First-principles data

Within DFT (PBEsol), ordered In0.6Al0.4P0.2Sb0.8 (R3m) is found to have a cell volume per atom of 30.4 Å3/atom. ordered Ba0.5Sr0.5In0.25Ga0.75Al (I4mm) was studied in DFT (PBEsol), where its near-Fermi-level density of states (DOS, window half-width ≈ 0.4 eV) equals 0.367 states/eV per atom, its modulus of rigidity (Hill average) equals 25.49 GPa, its Hill Young's modulus EH equals 61.64 GPa, its highest Γ-point phonon frequency of the simulation cell equals 261.7 cm-1, its mixing energy relative to BaSrGa2Al2 and BaSrIn2Al2 in the P4mm structure equals 4.890 meV atom⁻¹ and its Poisson's ratio from the Hill-averaged bulk and shear moduli equals 0.209. Within DFT (LDA), YNiAgZn (R3m) is found to have a near-Fermi-level density of states (DOS, window half-width ≈ 0.2 eV) of 0.578 states/eV per atom and a mean Fermi speed of 4.995 10⁵ m/s. In7PAs6 (R3m) (uniaxial strain ∥ [11-20]: -2%) was studied in hybrid DFT (HSE06), where its cell volume per atom equals 27.8 Å3/atom. CaF2 (Fm-3m) (started as Immm) was studied in r2SCAN+D3(BJ), where its theoretical direct gap Eg,dir equals 8.183 eV. Experiment gives it a smallest direct gap of 11.7 eV (fluorite, single crystal, Γ15-Γ1 interband transition, above exciton peak, reflection spectra). Within hybrid DFT (HSE06), Cu2HgSiSTe3 (Cm) is found to have a mh* (harmonic average over directions) of 0.250 m_0. Mg2PbHgTe4 (P3m1) was studied in TASK, where its me* equals 0.19 m_0. ordered Al0.5Ga0.5PO4 (C2) was studied in DFT (r2SCAN), where its formation enthalpy equals -2.58 eV per atom. Within DFT (r2SCAN), ZrTaN (P4/nmm) is found to have a cell length a of 3.340 Å, a c lattice constant of 7.782 Å, a calculated density of 10.95 g cm⁻³, a mean nearest-neighbour (NN) spacing of 2.146 Å and a Zr–neighbour distance averaged over the 5 closest atoms of 2.333 Å. Within DFT (r2SCAN), VPdNi2Ge2 (P4mm) is found to have a cell volume per atom of 13.3 Å3/atom. Within DFT (PBEsol), CsAlH2 (Cmcm) is found to have an aggregate shear-wave velocity VS of 1.585 km/s and an elastic-constant Debye temperature TD of 186.3 K. Within DFT (PBEsol), SrHfV2O8 (P-3m1) (remark: doubtful) is found to have a mh* (harmonic average over directions) of 2.104 m_0. MgGeAs2 (Pna2_1) was studied in DFT (r2SCAN), where its mh* (harmonic average over directions) equals 0.250 m_0 and its highest Γ-point phonon frequency of the simulation cell equals 296.1 cm-1. Within hybrid DFT (HSE06), BaZn2GeSi (I4mm) is found to have a cell volume per atom of 21.2 Å3/atom. Pb2VO4 (I4/mmm) was studied in PET-OMat-S (machine-learned potential), where its lowest Γ-point phonon frequency excluding acoustic modes (imaginary reported as negative) equals -75.09 cm-1. Within DFT (r2SCAN), BiGaO3 (Pmc2_1) is found to have an average lattice thermal conductivity at 300 K of 3.329 W m⁻¹ K⁻¹ and a direction-averaged lattice contribution to the thermal conductivity at 300 K with every element isotopically pure of 3.331 W m⁻¹ K⁻¹. Within hybrid DFT (HSE06), Pb4GeSe3Te2 (R3m) (constrained to the Pb4SnSe3Te2 lattice) is found to have a mean nearest-neighbour (NN) spacing of 3.026 Å and an average of the 6 shortest interatomic distances from the Ge site of 2.974 Å. Within DFT (PBEsol), W2Mo4RuAg (Pmmm) is found to have a cell volume per atom of 15.3 Å3/atom. ordered Cd0.5Hg0.25Zn0.25Se0.75S0.25 (Pmm2) (under biaxial strain of +1.2% in the (001) plane) was studied in hybrid DFT (HSE06) (remark: without LO-TO splitting), where its highest phonon wavenumber at q = 0 (without LO–TO splitting) equals 264 cm-1. Cs2PbBr4 (C2/m) (biaxially strained by +2% in the (010) plane, cell otherwise fixed) was studied in DFT (PBEsol) (remark: without LO-TO splitting), where its highest phonon wavenumber at q = 0 (without LO–TO splitting) equals 119 cm-1. PdSeO3 (P2_1/m) was studied in rVV10, where its cell volume per atom equals 15.4 Å3/atom. In the lab, it shows a volume of 15.14 Å³/atom (193 K, diffraction). Within PET-MAD-S 1.6 (machine-learned potential), KNaBaSn (F-43m) is found to have a cell volume per atom of 35.4 Å3/atom. Ba2Ag2SO3 (Fmmm) was studied in MACE-MPA-0 (machine-learned potential), where its cell volume per atom equals 20.0 Å3/atom. Within DFT (r2SCAN), K3YI6 (R-3) is found to have a mh* (harmonic average over directions) of 0.927 m_0 and a highest Γ-point phonon frequency of the simulation cell of 156.8 cm-1.